Calculations on WNbS2Se2 (No. 6) with GFN1-xTB (tight binding) yield a V/N of 17.5 Å3/atom.
Calculations on Sn2PbBaO6 (No. 25) with DFT-PBEsol yield a V/N of 14.0 Å3/atom.
Calculations on InAuCs2Cl6 (No. 31) (pressure: 2 GPa) with PET-OMat-S (machine-learned potential) yield a V/N of 29.2 Å3/atom.
With PET-OMat-S (machine-learned potential), we obtain for PbSn2SiGe4 (No. 6) a V/N of 28.7 Å3/atom.
In experiments on PbZrO3 (Pbam), the volume is 14.27 Å³/atom (100 K, diffraction). Calculations on cubic PbZrO3 (Pm-3m) with TPSS yield a V/N of 14.4 Å3/atom.
Calculations on Ga2Cd3O6 (No. 160) with SevenNet-0 (machine-learned potential) yield a V/N of 13.8 Å3/atom.
With DFT-PBEsol, we obtain for Al2ScGaO6 (No. 146) (ε_biax = +1% in the (0001) plane) a V/N of 9.6 Å3/atom.
As measured, unstrained CaSO4 (Cmcm) has a volume of 12.72 Å³/atom (diffraction). With MACE-MPA-0 (machine-learned potential), we obtain for anhydrite (calcium sulphate) (uniaxial strain ∥ [100]: -0.8%) a V/N of 13.1 Å3/atom.
With DFT-PBEsol, we obtain for WGeSi (No. 107) a V/N of 14.1 Å3/atom.
In the lab, SiO2 (P3221) shows a volume of 12.56 Å³/atom (298 K, diffraction). Calculations on SiO2 (silicon dioxide) (No. 5) with rigid-ion Morse (force field) yield a V/N of 17.9 Å3/atom.
Calculations on ordered InGa0.5Al0.5S3 (No. 146) with SevenNet-0 (machine-learned potential) yield a V/N of 20.4 Å3/atom.
With MACE-MPA-0 (machine-learned potential), we obtain for Ti2PbSrO6 (No. 99) (P4mm configuration, 67% heteroatomic pairs) a V/N of 12.7 Å3/atom.
As measured, YAlO3 (P63/mmc) has a volume of 12.34 Å³/atom (diffraction). Calculations on YAlO3 (I4/mcm) with MACE-MPA-0 (machine-learned potential) yield a V/N of 10.3 Å3/atom.
With DFT-PBE, we obtain for Co6Fe5TiSm (No. 44) a V/N of 12.9 Å3/atom.
Experiment gives SnRh2Mn (Fm-3m) a volume of 15.20 Å³/atom (diffraction). With DFT-PBEsol, we obtain for Heusler SnRh2Mn (No. 225) a V/N of 14.9 Å3/atom.
Calculations on B20 cobalt monosilicide (No. 198) (ε_biax = +1% in the (001) plane) with GFN1-xTB (tight binding) yield a V/N of 11.6 Å3/atom.
Calculations on ordered Sc0.875In0.125N (No. 166) with PET-OMat-S (machine-learned potential) yield a V/N of 11.7 Å3/atom.
With DFT (LDA), we obtain for HfPtTe4 (P2/m) a V/N of 26.7 Å3/atom.
With MACE-MPA-0+D3(BJ) (machine-learned potential), we obtain for MoSSe (No. 164) (ε_biax = -1.5% in the (0001) plane) a V/N of 18.6 Å3/atom.
Calculations on HgPtSeTe (No. 123) with optB88-vdW yield a V/N of 23.6 Å3/atom.
Measurements on CdTl2GeTe4 (I-42m) find a volume of 31.08 Å³/atom (175 K, diffraction). With PET-OMat-S (machine-learned potential), we obtain for CdTl2GeTe4 (No. 121) a V/N of 33.6 Å3/atom.
Calculations on TiW3C2N2 (P3m1) with PET-OMAD-S (machine-learned potential) yield a V/N of 10.1 Å3/atom.
With DFT-PBEsol, we obtain for ordered GeSe0.25Te0.75 (No. 123) a V/N of 24.6 Å3/atom.
Calculations on ordered In0.5Ga0.5N (No. 160) (ε_biax = -1.2% in the (0001) plane) with DFT-PBE yield a V/N of 13.7 Å3/atom.